DFT results

PBE gives Bi2CdS4 (space group C2/m) a V/N of 25.7 Å3/atom.
Experimentally, K2B4O7 (P-1) has a volume of 11.92 Å³/atom (diffraction). AM05 gives potassium tetraborate (K2B4O7) (space group P-1) a V/N of 12.2 Å3/atom.
As measured, MoF5 (C2/m) has a volume of 14.65 Å³/atom (diffraction). rev-vdW-DF2 predicts that molybdenum pentafluoride (MoF5) (space group C2/m) has a V/N of 14.7 Å3/atom.
Experimentally, ZrRh3 (Pm-3m) has a volume of 14.68 Å³/atom (diffraction). OFR2 gives L12 ZrRh3 (space group Pm-3m) a V/N of 15.0 Å3/atom.
r²SCAN+D4 gives C14 GdRu2 a V/N of 17.8 Å3/atom.
Experimentally, BNaO8Si3 (P-1) has a volume of 11.33 Å³/atom (diffraction). RPBE gives reedmergnerite (BNaO8Si3) a V/N of 12.3 Å3/atom.
Measurements on Os2Si3 (Pbcn) find a volume of 13.74 Å³/atom (diffraction). r²SCAN+rVV10 predicts that osmium sesquisilicide (Os2Si3) (space group Pbcn) has a V/N of 13.9 Å3/atom.
Experimentally, TiTe2 (P-3m1) has a volume of 26.76 Å³/atom (diffraction). r²SCAN predicts that 1T-titanium ditelluride has a V/N of 29.6 Å3/atom.
In the lab, ZrGeO4 (I41/a) shows a volume of 10.41 Å³/atom (diffraction). optB88-vdW predicts that zirconium germanate (ZrGeO4) (space group I4_1/a) has a V/N of 10.7 Å3/atom.
In the lab, ZrB12 (Fm-3m) shows a volume of 7.81 Å³/atom (140 K, diffraction). vdW-DF3-opt2 gives ZrB12 (space group Fm-3m) a V/N of 7.7 Å3/atom.
As measured, Br2LaS2Sb (P21/c) has a volume of 28.48 Å³/atom (diffraction). PBE predicts that Br2LaS2Sb (space group P2_1/c) has a V/N of 30.6 Å3/atom.
Measurements on Cr2(SO4)3 (R-3) find a volume of 12.30 Å³/atom (diffraction). r²SCAN+rVV10 gives chromium(III) sulphate (Cr2(SO4)3) (space group R-3) a V/N of 12.2 Å3/atom.
optB86b-vdW predicts that GeRu2Ti (space group Fm-3m) has a V/N of 13.8 Å3/atom.
As measured, Ca3Fe2O12Si3 (Ia-3d) has a volume of 10.96 Å³/atom (diffraction). BLYP predicts that Ca3Fe2O12Si3 garnet has a V/N of 11.6 Å3/atom.
When GeIn2Na2S6 (Cc) is measured, the volume is 25.07 Å³/atom (293 K, diffraction). HSEsol predicts that GeIn2Na2S6 (space group Cc) has a V/N of 25.1 Å3/atom.
In experiments on AgCs2F4 (I4/mmm), the volume is 21.27 Å³/atom (diffraction). HSEsol predicts that AgCs2F4 (space group Cmce) has a V/N of 20.8 Å3/atom.
In the lab, Nb3Pb (Pm-3n) shows a volume of 18.96 Å³/atom (diffraction). LDA gives A15 Nb3Pb (space group Pm-3n) a V/N of 18.3 Å3/atom.
LDA gives CdEuGeS4 (space group Ama2) a V/N of 21.9 Å3/atom.
In experiments on Sn3Y5 (P63/mcm), the volume is 28.03 Å³/atom (diffraction). HSE06 predicts that Sn3Y5 (space group P6_3/mcm) has a V/N of 28.5 Å3/atom.
When Mn2Ta (P63/mmc) is measured, the volume is 13.26 Å³/atom (diffraction). HSE06 gives Mn2Ta Laves phase a V/N of 16.0 Å3/atom.
PBE predicts that yttrium tritelluride (YTe3) (space group Cmcm) has a V/N of 32.0 Å3/atom.
When Zn3P2 (P42/nmc) is measured, the volume is 18.59 Å³/atom (diffraction). vdW-DF3-opt2 predicts that alpha-zinc phosphide has a V/N of 18.5 Å3/atom.
PBEsol predicts that cobalt phosphorus trisulfide (CoPS3) (space group C2/m) has a V/N of 17.5 Å3/atom.
Measurements on CdCsInTe3 (C2/c) find a volume of 39.58 Å³/atom (293 K, diffraction). vdW-DF3-opt2 predicts that CdCsInTe3 (space group C2/c) has a V/N of 40.2 Å3/atom.
As measured, Cu3KS2 (C2/m) has a volume of 18.23 Å³/atom (diffraction). HSE06 gives Cu3KS2 (space group C2/m) a V/N of 18.4 Å3/atom.
BLYP predicts that AlCTi2 MAX phase has a V/N of 14.4 Å3/atom.
Experimentally, Mo5Si3 (I4/mcm) has a volume of 14.17 Å³/atom (diffraction). HSEsol predicts that tetragonal pentamolybdenum trisilicide has a V/N of 13.8 Å3/atom.
Experimentally, KO2 (I4/mmm) has a volume of 18.16 Å³/atom (diffraction). PBE predicts that tetragonal potassium dioxide (space group I4/mmm) has a V/N of 17.7 Å3/atom.
Experimentally, CsLu7S11 (Cmce) has a volume of 25.13 Å³/atom (293 K, diffraction). vdW-DF-cx gives CsLu7S11 (space group Cmce) a V/N of 24.6 Å3/atom.
In experiments on Bi12GeO20 (I23), the volume is 15.82 Å³/atom (diffraction). vdW-DF2 predicts that Bi12GeO20 (space group I23) has a V/N of 17.8 Å3/atom.
PBE0 gives CrOCl (space group Pmmn) a V/N of 17.9 Å3/atom.
In experiments on BaS (Fm-3m), the volume is 32.58 Å³/atom (diffraction). r²SCAN+D3 gives rock-salt barium sulphide a V/N of 32.7 Å3/atom.